Computed values

δ-AuSn in P6$_{3}$/mmc, uniaxially strained by +3% along [1$\bar{1}$00], zero transverse strain by DFT-PBEsol -> lowest zone-center optical phonon frequency (negative if imaginary) 47.03 cm⁻¹
SrNiSn$_{3}$ in Fmm2 by hybrid DFT (HSE06) -> average volume per atom 24.4 Å³/atom [measured: SrNiSn3 (I4mm): volume = 24.44 Å³/atom (diffraction)]
NaAl2S3I in Cm, -2.25% biaxial strain in the (001) plane, other dimensions held by DFT (r2SCAN) (remark: without LO-TO splitting) -> maximum zone-center phonon frequency (no LO-TO splitting) 499 cm⁻¹
Al$_{4}$NP$_{2}$As in P$\bar{4}$m2 by hybrid DFT (HSE06) -> calculated band-gap energy 1.70 eV
CsPbO$_{6}$I in P312 by DFT-PBEsol -> second-order elastic constant C$_{33}$ 40.80 GPa, second-order elastic constant C$_{44}$ 10.88 GPa, Poisson's ratio (Voigt–Reuss–Hill average) 0.321, longitudinal acoustic velocity (polycrystalline average) 3.498 km/s, polycrystalline transverse sound velocity 1.797 km/s, Debye temperature from elastic constants 223.5 K
BaLaSn$_{2}$Ge$_{2}$ in P$\bar{3}$m1 by DFT (r2SCAN) -> formation energy -0.64 eV atom⁻¹
Pt$_{2}$RhZn in Pmm2 by WC (remark: doubtful: it includes the strain energy of another functional's geometry) -> formation energy -0.20 eV atom⁻¹
Al$_{3}$P$_{2}$As in I$\bar{4}$m2 by DFT-PBEsol -> hole effective mass m$_{h}$* harmonically averaged over directions 0.303 m_0, Voigt–Reuss–Hill shear modulus 43.80 GPa, Hill-averaged Young's modulus 111.5 GPa, second-order elastic constant C$_{11}$ 149.4 GPa, second-order elastic constant C$_{12}$ 34.81 GPa
ScWN$_{3}$ in R3c by SevenNet-0 (machine-learned potential) (remark: without LO-TO splitting) -> maximum zone-center phonon frequency (no LO-TO splitting) 661 cm⁻¹
Na$_{2}$LiO$_{3}$ in Cm by DFT-PBEsol -> average volume per atom 12.6 Å³/atom
YAg$_{4}$In in F$\bar{4}$3m by hybrid DFT (HSE06) (remark: doubtful: it includes the strain energy of another functional's geometry) -> formation energy -0.27 eV atom⁻¹
GaAl$_{3}$N$_{4}$ in P$\bar{4}$m2 by DFT (r2SCAN) -> unit-cell parameter a 3.115 angstrom, c 8.787 angstrom, mass per unit volume 4.025 g/cm^3, average distance from each atom to its closest neighbor 1.898 angstrom, minimum first-shell distance around Ga 1.946 angstrom, longest Ga bond length in the first coordination shell 1.946 angstrom
RbCl in P6$_{3}$/mmc by AFQMC -> atomization energy per atom 3.296 eV atom⁻¹ [measured: RbCl (NaCl structure, Fm-3m): cohesive energy = 3.17 eV per atom]
Ge$_{2}$CN$_{4}$ in Aea2, cell parameters taken from Si$_{2}$CN$_{4}$ by DFT (r2SCAN) -> lowest zone-center optical phonon frequency (negative if imaginary) 74.91 cm⁻¹, average high-frequency dielectric constant 3.841, zero-frequency electronic refractive index (directional average) 1.960
Sr$_{2}$Ca$_{3}$Bi$_{2}$O$_{2}$ in P$\bar{4}$m2 by DFT (r2SCAN) -> formation energy -1.96 eV atom⁻¹
La$_{2}$Te$_{2}$S in R$\bar{3}$m by HSE06+D3(BJ) (remark: without LO-TO splitting) -> maximum zone-center phonon frequency (no LO-TO splitting) 219 cm⁻¹
MgZr2C in P63/mmc by revTPSS -> density of states within about 0.2 eV of the Fermi energy 0.773 states/eV per atom
Y4ZrNbZn6 in C2/m by DFT (r2SCAN) -> density of states within about 0.4 eV of the Fermi energy 0.777 states/eV per atom
CaPtLi$_{2}$ in P4/mmm by DFT-PBEsol -> average volume per atom 18.8 Å³/atom
Ta$_{2}$ZrMoP$_{4}$ in P3m1 by hybrid DFT (HSE06) -> average volume per atom 15.9 Å³/atom
Zn$_{5}$SSe$_{4}$ in R3m, +2.4% (11$\bar{2}$0) biaxial strain, out-of-plane dimension fixed by DFT-PBEsol -> E$_{strain}$ 11.73 meV atom⁻¹, average in-plane stress (tensile positive) 3.427 GPa
Zr2CuHg in P4/mmm by PET-OMat-S (machine-learned potential) (remark: without LO-TO splitting) -> maximum zone-center phonon frequency (no LO-TO splitting) 154 cm⁻¹
K$_{3}$NaZn$_{2}$Se$_{4}$ in Cm by RS-DDH -> calculated band-gap energy 3.64 eV
Ca$_{4}$N$_{2}$HBr in R$\bar{3}$m by DFT-PBEsol (remark: without LO-TO splitting) -> maximum zone-center phonon frequency (no LO-TO splitting) 795 cm⁻¹